ordered In0.5Ga0.5Ni in P4/mmm / r2SCAN+rVV10 / mean atomic volume: 13 A^3/atom
SeOF2 in P1, at 3 GPa / r2SCAN+D3(BJ) / lowest zone-center optical phonon frequency (negative if imaginary): 133.8 cm⁻¹
Be2ZnHgS4 in P-42m, -1% biaxial strain in the (001) plane / PET-OMAD-S (machine-learned potential) / lowest zone-center optical phonon frequency (negative if imaginary): 68.13 cm⁻¹
hexagonal BN, at 2 GPa / GFN1-xTB (tight binding) / mean atomic volume: 8 A^3/atom [lab value: BN (P63/mmc) at ambient pressure: volume = 9.04 Å³/atom (diffraction)]
Mg6Al2N in Fm-3m / r2SCAN meta-GGA / E_form: -0.2 eV per atom
HfSe2 in R-3m, +3% biaxial strain in the (0001) plane / DFT-LDA / ΔE vs. the undeformed cell: 17.54 meV per atom / avg. in-plane stress (+ = tension): 3.752 GPa
MgLa2TlN in P4/mmm / GGA-PBEsol / elastic stiffness c33: 96.37 GPa / elastic stiffness c44: 57.96 GPa / Poisson's ratio (Voigt–Reuss–Hill average): 0.247 / polycrystalline longitudinal sound velocity: 4.230 km s⁻¹ / speed of sound (shear waves, polycrystal): 2.450 km s⁻¹ / Debye temperature from elastic constants: 283.9 K
BaSe3 in P-421m / r2SCAN meta-GGA (remark: without LO-TO splitting) / highest optical phonon frequency at Γ: 254 cm⁻¹